According to PBEsol, TaCo2 in Cmcm, No. 63 has a theoretical band gap of 0.0 eV.

At the PBE0@PBE level, Hg3Mg5S7Se in P3m1, No. 156 shows a theoretical band gap of 2.2 eV.

According to mBEEF, TiWMn in I4mm, No. 107 ((110)-plane biaxial strain: +2%, cell clamped out of plane) has a theoretical band gap of 0.0 eV.

According to HSE06, W3Te4 in P6_3/m, No. 176 has a theoretical band gap of 0.0 eV.

According to PBE0, Cd3HgSe4 in Pm (-3.6% biaxial strain in the (100) plane) has a theoretical band gap of 1.7 eV.

According to LDA, Pt2Ge2TeSe in P2_1, No. 4 (under uniaxial strain of +2% in the [010] direction, other dimensions fixed) (remark: doubtful: the gap is so narrow that the bands may be crossed or inverted) has a theoretical band gap of 0.0 eV.

According to HSE06, CrInTe4 in P2/m has a theoretical band gap of 0.0 eV.

At the HSE06 level, InAlSbAs in R3m, No. 160 shows a theoretical band gap of 0.2 eV.

At the HISS level, MnFe4Al3 in P4/mmm (remark: doubtful: it relaxed to a cell whose proportions differ from the given one's by over 8%) shows a theoretical band gap of 0.0 eV.

At the PBEsol level, Ag2InSbSe4 in Ama2, No. 40 shows a theoretical band gap of 0.6 eV.

At the HSE03 level, MgTaRuIr in F-43m, No. 216 shows a theoretical band gap of 0.3 eV.

At the HISS level, cubic Hf3N4 in I-43d (-2.4% uniaxial strain along [111]) shows a theoretical band gap of 2.4 eV. Measurements on unstrained Hf3N4 (I-43d) find a band gap of 2.05 eV (soft X-ray absorption and emission spectroscopy).

According to HSE06, Co3Ni2 in R-3m, No. 166 has a theoretical band gap of 0.0 eV.

According to r2SCAN+rVV10, PdCrSe4 in P2/m has a theoretical band gap of 0.0 eV.

According to r2SCAN, MnAl in P4/mmm (-1.5% uniaxial strain along [001]) has a theoretical band gap of 0.0 eV.

According to LDA, Sn3Sb4 in P-43m, No. 215 (under 2 GPa pressure) has a theoretical band gap of 0.0 eV.

According to PBE0, Cd2Zn3S3Se2 in R3m, No. 160 (uniaxially strained by +2.4% along [0001]) has a theoretical band gap of 2.8 eV.

According to vdW-DF-cx, CoGaGe in Pnma, No. 62 (under biaxial strain of -1.5% in the (001) plane) has a theoretical band gap of 0.0 eV.

At the PBEsol+DMFT level, FeCoGa in P6_3/mmc, No. 194 shows a theoretical band gap of 0.0 eV.

According to HSE06, Co2Pt4AuPd in P4mm, No. 99 has a theoretical band gap of 0.0 eV.

At the HSE06 level, Au4InSn2Sb in I4/mmm, No. 139 shows a theoretical band gap of 0.0 eV.

According to r2SCAN+rVV10, BiO2 in C2/c (+2% biaxial strain in the (001) plane) has a theoretical band gap of 1.4 eV. As measured, unstrained BiO2 (C2/c) has a band gap of 2.0 eV (powder).

According to HSE06+D3(BJ), As2Te5 in C2/m, No. 12 (under biaxial strain of +1% in the (100) plane) has a theoretical band gap of 0.0 eV.

At the HSE12s level, Hf5Bi4 in I4/m shows a theoretical band gap of 0.0 eV.

At the SCAN+rVV10 level, Rb5AuO2Se in P4/mmm, No. 123 shows a theoretical band gap of 1.4 eV.

According to rVV10, HfZrVTe6 in Cm, No. 8 (ferromagnetic (010) planes stacked antiferromagnetically) has a theoretical band gap of 0.0 eV.

At the HSE06+D3(BJ) level, FeTaTe3 in P2_1/m, No. 11 (FM spin arrangement) shows a theoretical band gap of 0.0 eV.

According to PBEsol, YNi4Cd in F-43m (-0.5% biaxial strain in the (001) plane) has a theoretical band gap of 0.0 eV.

According to DD-r2SCANH, scheelite-type CaMoO4 has a theoretical band gap of 6.1 eV. As measured, it has a band gap of 3.87 eV (powder, optical band gap).

According to HSE06, Cu4Hg2SnGeSe8 in Amm2, No. 38 (constrained to the Cu4Hg2SnGeS8 lattice) has a theoretical band gap of 0.8 eV.

According to HSE06, Nb4W5Mo in P4/mmm, No. 123 has a theoretical band gap of 0.0 eV.

At the PBEsol+DMFT level, TaMnIrRh in I-4m2, No. 119 shows a theoretical band gap of 0.0 eV.